MgZn3S4 [P3m1] by DFT-PBEsol → formation energy from the elements -1.0 eV per atom
hexagonal Li3Sb(0001) [P6_3/mmc], film thickness 16.7 Å by PBE0@PBE → calculated Eg (direct) 2.708 eV; vs observed: Li3Sb (Fm-3m): smallest direct gap 3.1 eV (film, optical)
AuSn2 [Fm-3m], (111) surface, 15.3 Å film by DFT-PBE → workfunction 4.1 eV
PdNiGe2(1 1 0) [Pmm2], film thickness 9.7 Å by DFT-PBE → calculated VBM–CBM gap 0.0 eV
Ga2AlAs2Sb [P3m1] by DFT-PBE → incompressibility 57 GPa
LaCu2InO4(0 1 0) [C2/m], film thickness 5.5 Å by DFT (LDA) → electron affinity (EA) 3.4 eV
TiW [Cmmm] by DFT-r2SCAN → V/N 16 Å³/atom
Zn2STe [P3m1] by HSE06@PBE → calculated VBM–CBM gap 1.1 eV; vs observed: ZnS0.5Te0.5 (alloy): band gap 2.36 eV
Sn2GeSe6 [C2/m], sheet, 1 layer by DFT-HSE06 → VBM depth below vacuum 6.3 eV
orthorhombic CoTe2(0 1 0) [Pnnm], film thickness 9.4 Å by DFT-PBEsol (remark: doubtful) → net spin moment 0.0 μB per atom
SrRuO3(0 0 1) [Pnma], film thickness 8.3 Å by DFT-PBEsol → density of states within about 0.2 eV of the Fermi energy 0.858 states/eV per atom
InS, free-standing 2D crystal by DFT-r2SCAN → calculated VBM–CBM gap 2.3 eV
Ti2CrN3 [Immm] by DFT-r2SCAN → formation energy from the elements -1.6 eV per atom
LiZnSb [Pmmn], Ge replacing Sb (GeSb), biaxial ε∥ = +0.5% on (100), 12.5% Ge by DFT-PBE → a-axis lattice constant 4.232 Å, unit-cell edge length b 4.329 Å, unit-cell parameter c 6.815 Å, doped-site bond distance d_avg, averaged over the 9 nearest neighbours 2.752 Å, ΔV_atom/V_atom -1.917 %
TaWN2(1 0 0) [Pmn2_1], film thickness 6.1 Å by WC (remark: doubtful: it includes the strain energy of another functional's geometry) → surface energy σ 1.3 J/m2
rock salt RbH [Fm-3m] by DFT-PBE → a-axis lattice constant 6.030 Å, ρ 2.619 g/cm³, mean nearest-neighbor separation 3.015 Å, mean Rb–neighbor distance (6 nearest neighbors) 3.015 Å; vs observed: a = 6.05 Å (powder, 300 K), density 2.6 g/cm³ (cubic, 298 K)
vulcanite CuTe [Pmmn], sheet, 2 layers by DFT (LDA) → cleaving energy 0.2 J/m2
Sr2TiNbO6(1 0 0) [I4/m], film thickness 8.5 Å by DFT-PBE → workfunction 3.0 eV
GaN(10-10), film thickness 5.6 Å by DFT-PBEsol (remark: doubtful: it includes the strain energy of another functional's geometry) → surface energy σ 1.5 J/m2
Sn2Si4C5Ge [Cm] by r2SCAN+SOC → density of states within about 0.4 eV of the Fermi energy 0.053 states/eV per atom
TaMoN(1 0 0) [P4/nmm], film thickness 7.7 Å by WC → density of states within about 0.2 eV of the Fermi energy 0.667 states/eV per atom
NiClI [R3m], sheet, 2 layers by DFT (LDA) → net spin moment 0.0 μB per atom
Cs2FI(1 0 0) [P4/mbm], film thickness 8.7 Å by DFT-HSE06 → calculated VBM–CBM gap 3.3 eV
GaAlO3 [Cm], neutral Ga-on-Al antisite (GaAl) (6-fold site), 30-atom host supercell by DFT-PBE → mean outward NN displacement Δr around the defect 0.064 Å, maximum atomic displacement in the host lattice 0.086 Å